| compound | space group | system | expt. | method | remark | result |
|---|---|---|---|---|---|---|
| In2WO6 | P321 | neutral O monovacancy (VO), under oxygen-rich conditions | - | r2SCANh | - | formation energy 4.36 eV |
| Ni4Ge3As | Pm | - | - | PBEsol | - | atomic volume 13.3 Å^3/atom |
| Hf2GeAs3 | P-4m2 | - | - | r2SCAN | - | bulk modulus B0 121 GPa |
| ScIn5GaAl5TeS17 | P1 | - | - | HSE06 | - | computed energy band gap 2.37 eV |
| Tb2FeSi2 | C2/m | - | - | r2SCAN | - | formation energy -0.70 eV per atom |
| Na2Cd (10-11) surface | P63/mmc | - | - | r2SCAN+rVV10 | - | E_surf 0.18 J m⁻² |
| ScCoGa (101) surface | Pnma | - | - | r2SCAN | - | E_vac − EF 3.49 eV |
| ScFeSi (101) surface | Pnma | - | - | RPBE | - | E_ads(N) from RPBE -1.40 eV |
| SrSc8Mg23 | P4/mmm | - | - | r2SCAN | - | computed energy band gap 0.00 eV |
| YScC | R3 | dilute O solute | - | r2SCAN | - | heat of solution of oxygen on the carbon sublattice -7.17 eV; solution energy of O on the C site at saturation -0.32 eV; change in supercell volume on replacing one carbon atom with oxygen -10.1 Å³ |
| MgGe(BO3)2 | R-3 | - | - | r2SCAN | - | bulk modulus B0 168 GPa |
| CuVO3 | P-1 | - | - | r2SCAN+U | - | volumetric mass density 4.37 g/cm3; formation energy ΔEcp relative to the most competing phases 35 meV per atom |
| Na2BaCuGaSi3 | Pmn21 | - | - | r2SCANh | - | atomic volume 23.6 Å^3/atom |
| Sr4La2Bi2Mg3NiTa4O24 (1-11) surface | P-1 | against: InP | - | HSE06, as a correction to r2SCAN | from the mean of two faces 1.3 eV apart; about 1.0 eV less on a face of like energy | HSE06-calculated ionization energy (IE) 5.85 eV; E_vac − EC (HSE06) 1.13 eV |
| W8Mo2N11 | Cmmm | - | - | r2SCAN | - | atomic volume 11.5 Å^3/atom |
| Ca4Ir2HgGe | I4/mcm | - | - | r2SCAN | - | formation energy -0.41 eV per atom |
| TiO2 | I4/mmm | - | TiO2 (phase not stated): formation enthalpy -939.7 kJ/mol (298.15 K) | r2SCAN+U | - | formation energy -3.22 eV per atom |
| Ca5Bi3 | P63/mcm | - | - | r2SCAN+rVV10 | - | atomic volume 32.0 Å^3/atom |
| Y2O2S | P63/mmc | - | - | r2SCAN | - | atomic volume 16.5 Å^3/atom |
| Ba2IrCu | R3m | - | - | optB86b-vdW | - | volumetric mass density 6.51 g/cm3; formation energy ΔEcp relative to the most competing phases 4 meV per atom; electronic DOS g(EF) 0.32 per eV per atom |
| MgB3O3(OH)5·5H2O | P-1 | - | - | a hybrid's calculation of manganese's light (HSE06 ΔSCF on r2SCAN+U's structure, scaled to measurement) | - | Mn²⁺ photoluminescence (PL) energy 1.51 eV |
| pseudowollastonite-type SrSiO3 | - | - | - | r2SCAN+rVV10 | - | modulus of rigidity 45 GPa; Young's modulus (Y) 115 GPa |
| LaCuAs2 (112) surface | P4/nmm | - | - | r2SCAN+rVV10 | - | E_vac − EF 3.92 eV |
| Sr2ThSi4O12 | P4/nbm | - | - | PBEsol | - | atomic volume 13.7 Å^3/atom |
| RbKW2O6 | Fm-3m | - | - | r2SCAN | - | modulus of rigidity 140 GPa; Young's modulus (Y) 348 GPa |
| Ca2PdO3 | Immm | - | - | r2SCAN | - | atomic volume 13.1 Å^3/atom |
| Co15Pt5Cu7Ge | P-3m1 | - | - | r2SCAN | - | bulk modulus B0 198 GPa |
| Ge3B7As3N7 | P-3 | - | - | r2SCAN | - | volumetric mass density 3.53 g/cm3; formation energy ΔEcp relative to the most competing phases 8 meV per atom; cohesive energy (E_coh) 5.83 eV per atom |
| BaY2Hf4Se12 | C2/m | - | - | r2SCAN | - | magnetization M 0.00 Bohr magnetons per atom |
| LiTlBa2Te3 | Cmce | - | - | HSE06 | - | computed min. direct gap 1.85 eV; bandgap calculated with spin–orbit coupling (SOC) 1.44 eV |
| ZnBe4Se5 | P21 | - | - | r2SCAN | - | electronic part of the relative permittivity at the r²SCAN level 5.75 |
| Ra3(AsO4)2 | P-3m1 | - | - | r2SCAN | - | electronic contribution to the dielectric constant 3.08; lowest Γ-point optical vibrational wavenumber 22 1/cm; highest Γ-point phonon frequency including LO–TO splitting 896 1/cm |